Calculated properties

According to r2SCAN, Al$_{4}$LaSr in No. 191 has an average volume per atom of 27.0 A^3/atom.

According to PBEsol, ScSBr in No. 216 has an average volume per atom of 25.6 A^3/atom.

At the G0W0 from r2SCAN level, OsSrO$_{5}$ in No. 57 shows a calculated G₀W₀ gap of 3.21 eV.

At the PBEsol level, CoMgAs in No. 62 shows a formation energy of -0.43 eV/atom.

At the HSE06 level, Sc$_{2}$SrSe$_{4}$ in No. 62 shows a calculated smallest valence-to-conduction band separation at the same k-point of 1.66 eV.

At the Serenity (CCSD(T)-in-PBE projector embedding) level, (CH3)2AsH on a Si–Ge dimer of Si(100) at +2% strain shows an E$_{b}$ (intact molecule) of 1.40 eV, a ΔE‡ for H migration of 0.759 eV, an adsorption energy E$_{ads}$ of the dissociated molecule (positive if exothermic) of 2.77 eV and an energetic stabilisation on dissociation of the adsorbate of 1.36 eV.

According to r2SCAN, the point defect $\mathrm{H_{i}}$ in PdMgDy in No. 189 (remark: 4f moments left out) has a binding energy of an extra hydrogen atom to the host lattice of 0.44 eV, a ΔV$_{rel}$(H_i) of 3.0 Å3 and a change in the cell's net magnetic moment due to a single hydrogen interstitial of 0.00 μB.

At the vdW-DF-cx level, cesium hexafluoroiodate(V) in No. 148 shows a crystal density of 3.93 g/cm^3 and an energy relative to the most stable decomposition products of -35 meV per atom.

At the HSE06 level, Ba2BiInO6 in Fm-3m shows a calculated smallest valence-to-conduction band separation at the same k-point of 0.86 eV.

At the HSE06 level, BiAlTeO6 in P312 shows a calculated E$_{gap}$ of 3.89 eV.

At the PBE level, YLa(0001) in No. 187 shows a surface formation energy of 0.81 J/m^2.

According to r2SCAN+rVV10, AuRaSb in No. 194 has a formation energy of -0.97 eV/atom.

According to r2SCAN, Al$_{2}$Fe in No. 225 has a largest local moment of 2.10 μB, a saturation magnetisation μ_0M_s of 0.00 T, an abs(P(E$_{F}$)) of 0.0 % and an E(lowest non-FM order) − E(FM) of -26.5 meV per magnetic atom.

According to r2SCAN, Cu3VSe4 in P-43m has a calculated E$_{gap}$ of 0.99 eV.

According to r2SCAN, PdBa$_{2}$H in No. 123 has a formation energy of -0.46 eV/atom.

According to r2SCAN, La$_{2}$NH(10$\bar{1}$4) in No. 166 has a surface formation energy of 0.77 J/m^2.

According to our DFT code (r2SCAN), the Y$_{3}$Si$_{5}$–Si junction with doping density N = 2.5 × 10²⁰ cm⁻³ has an energy barrier for electrons of 0.0840 eV, a Fermi-level penetration into the slab's own bands of 0.00 eV, a log₁₀(n-type contact resistivity ρ$_{c}$) of -9.27 Ω cm² and a log₁₀ ρ$_{c}$,p of -8.04 Ω cm².

At the r2SCAN+rVV10 level, BaCsBr$_{3}$ in No. 161 shows a calculated E$_{gap}$ of 5.00 eV.

At the r2SCAN level, NiMn$_{2}$Ge$_{2}$ in No. 187 shows a largest local moment of 3.63 μB, a saturation magnetisation μ_0M_s of 0.00 T, an abs(P(E$_{F}$)) of 0.0 % and an E(lowest non-FM order) − E(FM) of -41 meV per magnetic atom.

At the r2SCAN level, SrRhGe in Pnma shows an average volume per atom of 20.8 A^3/atom.

At the r2SCAN level, Th$_{2}$SbN$_{2}$ in No. 139 shows an average volume per atom of 22.8 A^3/atom. Experimentally, it has a volume of 22.25 Å³/atom (diffraction).

At the HSE06 level, rubidium hexafluorobismuthate in No. 148 shows a calculated E$_{gap}$ of 5.28 eV.

According to r2SCAN, Ni$_{2}$Sb in No. 62 has a crystal density of 9.53 g/cm^3, an energy relative to the most stable decomposition products of 148 meV per atom, an E$_{coh}$ of 3.97 eV/atom and a DOS(E$_{F}$) of 0.48 per eV per atom.

According to VASP (PBEsol, Makov-Payne), selenium-doped Al$_{42}$Ga$_{6}$N$_{48}$ subjected to −1% strain has a depth of the (+/−) level of -0.127 eV, an effective Hubbard U of the defect of 0.363 eV and a photoionization energy of 0.774 eV.